DFT results

crystal, space group, system, theory, result, observed
wurtzite AlAs, -, -, PBEsol, density 3.692 g/cm3; average nearest-neighbor distance 2.457 Å; lattice parameter a 4.008 Å; c lattice constant 6.588 Å; minimum distance from Al to any other atom 2.457 Å, "AlAs (phase not stated): density = 3760 kg/m³, or 3.76 g/cm³ (4 K)"
Nb₂HfMg, No. 25, at 8 GPa, PBEsol, density 8.996 g/cm3, -
stishovite (SiO2), P42/mnm, -, PBE, density 4.133 g/cm3; average nearest-neighbor distance 1.775 Å; lattice parameter a 4.233 Å; c lattice constant 2.693 Å; average distance from the Si site to its 6 nearest neighbors 1.796 Å, "density = 4.289 g/cm³ (stishovite), a = 4.179, c = 2.665 Å (powder)"
Ti₃SnO₈, No. 81, -, PBEsol, density 2.244 g/cm3; average nearest-neighbor distance 1.815 Å; lattice parameter a 5.840 Å; c lattice constant 8.468 Å; average distance from the O site to its 2 nearest neighbors 1.838 Å, -
InTe, P63/mmc, -, r2SCAN+D3(BJ), density 5.574 g/cm3; average nearest-neighbor distance 2.814 Å; lattice parameter a 4.313 Å; c lattice constant 17.93 Å; average distance from the Te site to its 3 nearest neighbors 2.847 Å, InTe (I4/mcm): density = 6.29 g/cm³ (298 K)
NaLiSe2, P63/mmc, -, PBEsol, density 3.617 g/cm3; average nearest-neighbor distance 2.679 Å; lattice parameter a 4.461 Å; c lattice constant 10.01 Å; Se-site bond distance averaged over the first neighbor shell 2.495 Å, -
Cd₃SiGe₂N₆, No. 12, -, r²SCAN, density 7.692 g/cm3; average nearest-neighbor distance 2.084 Å; lattice parameter a 5.192 Å; b lattice parameter 8.994 Å; c lattice constant 5.764 Å; lattice angle β of the conventional cell 107.5 deg, -
LiAuAsCl, Pmmn, -, PBEsol, density 6.643 g/cm3; average nearest-neighbor distance 2.479 Å, -
ordered HgSe₀.₅Te₀.₅, No. 160, -, PBE, density 7.465 g/cm3; average nearest-neighbor distance 2.755 Å; lattice parameter a 4.574 Å; c lattice constant 22.39 Å; average distance from the Hg site to its 4 nearest neighbors 2.801 Å, -
TeMoO₆, No. 99, -, PBEsol, density 4.855 g/cm3; average nearest-neighbor distance 1.850 Å; lattice parameter a 5.331 Å; c lattice constant 3.847 Å; average distance from the Te site to its 5 nearest neighbors 1.903 Å, -
AlBAs₂, No. 160, -, LDA, density 4.368 g/cm3; average nearest-neighbor distance 2.166 Å; lattice parameter a 3.655 Å; c lattice constant 18.50 Å; As-site bond distance averaged over the first neighbor shell 2.225 Å, -
ZrSe₂, No. 141, -, r²SCAN, density 5.111 g/cm3; average nearest-neighbor distance 2.666 Å; lattice parameter a 5.337 Å; c lattice constant 11.37 Å; minimum distance from Zr to any other atom 2.666 Å, ZrSe2 (P-3m1): density = 5.47 g/cm³
GaNbO4, P-4m2, -, PBEsol, density 6.173 g/cm3; average nearest-neighbor distance 1.925 Å; lattice parameter a 3.407 Å; c lattice constant 5.251 Å; average distance from the Ga site to its 4 nearest neighbors 1.945 Å, -
Al₂GaYN₄, No. 6, -, PBEsol, density 4.508 g/cm3; average nearest-neighbor distance 1.931 Å; lattice parameter a 5.253 Å; b lattice parameter 3.280 Å; c lattice constant 5.743 Å; lattice angle β of the conventional cell 90.74 deg, -
Co₃Zr₂Ba₂O₈, No. 139, -, PBEsol, density 6.307 g/cm3; average nearest-neighbor distance 2.086 Å; lattice parameter a 3.794 Å; c lattice constant 27.87 Å; average distance from the Co site to its 4 nearest neighbors 1.908 Å, -
WTiO4, P-6m2, -, PBE+D3(BJ), density 7.178 g/cm3; average nearest-neighbor distance 2.021 Å; lattice parameter a 2.846 Å; c lattice constant 9.756 Å; average distance from the Ti site to its 6 nearest neighbors 1.994 Å, -
BaSrHfZrO6, F-43m, -, PBEsol, density 6.888 g/cm3; average nearest-neighbor distance 2.238 Å, -
CdZnSi2O6, R3, -, PBE, density 5.135 g/cm3; average nearest-neighbor distance 1.859 Å; lattice parameter a 4.890 Å; c lattice constant 15.45 Å; average distance from the Si site to its 6 nearest neighbors 1.826 Å, -
AlBP2, Pmm2, -, rev-vdW-DF2, density 2.165 g/cm3; average nearest-neighbor distance 1.972 Å; lattice parameter a 3.494 Å; b lattice parameter 6.880 Å; c lattice constant 6.364 Å; P-site bond distance averaged over the first neighbor shell 1.921 Å, -
PdRb₂Cl₄, No. 123, -, PBE, density 2.899 g/cm3; average nearest-neighbor distance 2.648 Å; lattice parameter a 7.349 Å; c lattice constant 4.445 Å; average distance from the Rb site to its 8 nearest neighbors 3.429 Å, "a = 7.228, c = 4.34 Å (tetragonal)"
ordered Hf₀.₅Ti₀.₅NbN₂, No. 25, -, PBEsol, density 9.332 g/cm3; average nearest-neighbor distance 2.176 Å; lattice parameter a 2.989 Å; b lattice parameter 5.400 Å; c lattice constant 5.162 Å; average distance from the Ti site to its 6 nearest neighbors 2.181 Å, -
YGa4N5, C2/m, -, r²SCAN, density 6.883 g/cm3; average nearest-neighbor distance 2.064 Å; lattice parameter a 10.20 Å; b lattice parameter 3.103 Å; c lattice constant 7.636 Å; lattice angle β of the conventional cell 119.1 deg, -
HfTi3O8, C2/m, -, PBE, density 5.576 g/cm3; average nearest-neighbor distance 1.975 Å; lattice parameter a 9.376 Å; b lattice parameter 6.079 Å; c lattice constant 4.704 Å; lattice angle β of the conventional cell 90.40 deg, -
ordered Ga₀.₂₅Al₀.₇₅N, No. 8, -, PBEsol, density 4.013 g/cm3; average nearest-neighbor distance 1.898 Å; lattice parameter a 11.45 Å; b lattice parameter 3.130 Å; c lattice constant 5.417 Å; lattice angle β of the conventional cell 118.2 deg, -
Ti₂ScNaO₆, No. 123, -, PBEsol, density 3.938 g/cm3; average nearest-neighbor distance 2.046 Å; lattice parameter a 3.792 Å; c lattice constant 7.614 Å; average distance from the Sc site to its 12 nearest neighbors 2.562 Å, -
ordered CdS₀.₅Se₀.₅, No. 8, Cm order with 56% unlike pairs, r²SCAN, density 5.136 g/cm3; average nearest-neighbor distance 2.576 Å; lattice parameter a 15.70 Å; b lattice parameter 4.255 Å; c lattice constant 10.11 Å; lattice angle β of the conventional cell 105.3 deg, -
ordered Ta₀.₅Nb₀.₅S₄, No. 89, -, PBEsol, density 4.841 g/cm3; average nearest-neighbor distance 2.251 Å; lattice parameter a 5.465 Å; c lattice constant 6.089 Å; average distance from the S site to its 5 nearest neighbors 2.601 Å, -
Nb₂AlNaO₆, No. 123, -, PBE, density 4.321 g/cm3; average nearest-neighbor distance 2.156 Å; lattice parameter a 3.991 Å; c lattice constant 8.007 Å; average distance from the Al site to its 12 nearest neighbors 2.840 Å, -
rock-salt LaS, No. 225, -1% biaxial strain in the (001) plane, PBE, density 5.692 g/cm3; average nearest-neighbor distance 2.910 Å; shortest bond length from La to its first coordination sphere 2.910 Å; first-shell La bond distance (max.) 2.946 Å; out-of-plane strain ε⊥ for the (001) orientation 0.234 %, "unstrained LaS (cubic, Fm-3m): density = 5.75 g/cm³"
Zn₃Sb₂, No. 137, -, r²SCAN, density 5.911 g/cm3; average nearest-neighbor distance 2.632 Å; lattice parameter a 9.022 Å; c lattice constant 12.14 Å; Sb-site bond distance averaged over the first neighbor shell 2.692 Å, Zn3Sb2 (orthorhombic): density = 6.33 g/cm³
ordered NiSe₀.₂₅Te₀.₇₅, No. 164, P-3m1 order with 50% unlike pairs, PBE, density 8.152 g/cm3; average nearest-neighbor distance 2.604 Å; lattice parameter a 3.952 Å; c lattice constant 20.97 Å, -
VBiAs₂Br₂, No. 25, -, PBE+D3(BJ), density 5.934 g/cm3; average nearest-neighbor distance 2.590 Å; lattice parameter a 3.512 Å; b lattice parameter 15.59 Å; c lattice constant 5.821 Å; average distance from the As site to its 4 nearest neighbors 2.825 Å, -